Calculated properties

Q: What does DFT-PBEsol give for tetragonal Al2AsSb (space group P-4m2) (uniaxially strained by -3% along [100])?
A: The calculated energy gap is 0.5 eV.

Q: What does DFT-PBE give for rhombohedral Pb7S2Se5 (space group R-3m)?
A: The calculated energy gap is 0.4 eV.

Task: estimate the DFT (LDA) result for In2Al2S3Se (space group Pm).
Answer: calculated energy gap 1.3 eV

Task: estimate the PBE0 result for h-boron nitride (space group P63/mmc) (at 4.5 GPa).
Answer: calculated energy gap 5.0 eV
When BN (hexagonal (α-BN), P63/mmc) at ambient pressure is measured, the band gap is 6.0 eV (approximate).

Q: What does revPBE give for orthorhombic zirconium titanate (ZrTiO4) (space group Pmn21)?
A: The calculated energy gap is 2.2 eV.
As measured, ZrTiO4 (alloy, Pbcn) has a band gap of 3.65 eV (diffuse reflectance at room temperature).

Q: What does DFT-r2SCAN give for orthorhombic AgAu2HfZr5 (space group Fmm2) ((001)-plane biaxial strain: +4.5%)?
A: The calculated energy gap is 0.0 eV.

Q: What does DFT-HSE06 give for Sc2O3 (space group R-3c) (on the lattice of In2O3)?
A: The calculated energy gap is 5.7 eV.
In experiments on unstrained Sc2O3 (Ia-3), the band gap is 6.3 eV.

Task: estimate the PBEsol+SOC result for bcc elemental tantalum (under biaxial strain of +4.5% in the (110) plane, other dimensions fixed).
Answer: calculated energy gap 0.0 eV
In the lab, unstrained Ta (Im-3m) shows a band gap of 0 eV (a metal, no gap).